Compound & Symmetry & System & Method & Result & experiment \\
\hline
antiperovskite ZnNi3N & - & - & DFT-PBE & calculated Eg 0.00 eV & band gap = 0 eV (perovskite, a metal, no gap) \\
SmRuSi & P4/nmm & +2.4% biaxial strain in the (001) plane & DFT-PBEsol & lattice constant a 4.304 Å; lattice constant c 6.544 Å; crystal density 7.656 g cm⁻³; avg. NN distance rNN 2.633 Å; shortest bond length from Ru to its first coordination sphere 2.426 Å; largest Ru–ligand distance in the first coordination shell 2.426 Å & unstrained SmRuSi (P4/nmm): a = 4.183, c = 6.686 Å (diffraction) \\